DFT results

| crystal | symmetry | system | lab value | functional | remark | result |
|---|---|---|---|---|---|---|
| Ca3Nb2O9Sr | P-3m1 | - | - | r2SCAN | - | formation energy -3.04 eV/atom |
| Ge6Si5Sn | C222 | - | - | vdW-DF3-opt2 | - | mean atomic volume 22.5 Å³/atom |
| C2F2O4Xe | C2/m | at p = 6 GPa | - | rVV10 | - | electron effective mass m* 1.70 m₀ |
| Au3Cr | Pm-3m | - | - | LDA | - | Poisson's ratio (Hill) 0.431; aggregate compressional wave velocity VP 3.545 km/s; isotropic aggregate VS 1.234 km/s; Debye temperature from elastic constants 165.6 K |
| Hf2ZrGeO8 | Cmmm | - | - | PBEsol | - | isotropic aggregate VS 3.737 km/s; Debye temperature from elastic constants 547.0 K |
| TeSe | P1 | -1% uniaxial strain along [100] | unstrained Se0.5Te0.5 (alloy, P3121): optical gap = 0.75 eV (approximate, nominal composition, optical absorption) | HSE06+D3 | - | computed band-gap energy 1.37 eV |
| Cr2N4NbTi | P2/m | magnetic ordering: UUD | - | LDA | - | DOS near EF (about ±0.4 eV) 0.567 states/eV per atom; spin polarization P close to the Fermi level 1.54 %; largest single-site spin moment (m_max) 1.801 μ_B; E − E(FM start) 16.93 meV per Cr atom |
| Ge2Si3Sn3 | P3m1 | - | - | SCAN | doubtful: it includes the strain energy of another functional's geometry | formation energy 0.20 eV/atom |
| LuAgMo2O8 | P-3m1 | at 15 GPa | - | HSE06 | doubtful | directionally averaged hole effective mass (harmonic mean) 3.712 m₀ |
| Ga4Nb3O16Ta | C2 | ε_[001] = -3.6%, uniaxial | - | PET-OMat-S+D3(BJ) (machine-learned potential) | - | mean atomic volume 10.7 Å³/atom |
| Br2Cl4SeTl2 | I4/mmm | -3% biaxial strain parallel to (001) | - | PBEsol | - | electron effective mass m* 0.43 m₀ |
| AuNi2Zn | P4/mmm | at p = 2.5 GPa | - | PBEsol | - | unit cell dimension a 3.742 angstrom; cell length c 3.568 angstrom; volumetric mass density 12.62 g/cm^3; nearest-neighbor distance averaged over all atoms 2.585 angstrom; shortest Ni–X distance (X in the first shell) 2.585 angstrom; largest Ni–ligand distance in the first coordination shell 2.646 angstrom |
| MgTe | P-3m1 | - | MgTe (F-43m): band gap = 3.6 eV | HSE06+D3 | - | computed Eg (direct) 2.823 eV |
| C6H10O6 | C2 | at p = 2 GPa | - | HSE06+D3 | - | computed band-gap energy 5.99 eV |
| FeMn8NiTi10 | I4/mmm | - | - | r2SCAN | doubtful: the cells may be in different spin or electronic states, so their differences needn't come from the stated change | mean atomic volume 13.0 Å³/atom |
| Co3Zn2B2 | Cmmm | no spin | - | r2SCAN | doubtful: it includes the strain energy of another functional's geometry | total energy with respect to the ferromagnetically initialised solution 129.1 meV per Co atom |
| Ca2La3O8Y | Amm2 | - | - | PBEsol | doubtful | directionally averaged hole effective mass (harmonic mean) 1.168 m₀ |
| Mn2NiPd3 | C2/m | - | - | MACE-MPA-0 (machine-learned potential) | - | lowest q = 0 optical phonon frequency ν_opt (minus sign if imaginary) 97.51 cm⁻¹ |
| Pd2Si3TiZr2 | Cmc21 | at the lattice parameters of Zr2TiCo2Si3 | - | optPBE-vdW | - | computed band-gap energy 0.00 eV |
| Mg2ZrCu | I4/mmm | - | - | PET-OMat-S (machine-learned potential) | - | formation energy -0.07 eV/atom |
| Fe9Al2Ga | C2/m | Immm order | - | r2SCAN | - | DOS near EF (about ±0.4 eV) 0.756 states/eV per atom; spin polarization P close to the Fermi level -52.51 %; largest single-site spin moment (m_max) 2.504 μ_B |
| O9PbSn4 | C2 | - | - | r2SCAN | - | volumetric mass density 6.256 g/cm^3; nearest-neighbor distance averaged over all atoms 1.997 angstrom; unit cell dimension a 7.916 angstrom; b lattice parameter 11.72 angstrom; cell length c 5.321 angstrom; angle between the a and c axes of the conventional cell 117.3 deg |
| Pd2SbTe3 | P-3m1 | - | - | TPSS | doubtful: it includes the strain energy of another functional's geometry | formation energy -0.28 eV/atom |
| GaAl3N2As2 | Cm | - | - | PBEsol | - | mean atomic volume 15.6 Å³/atom |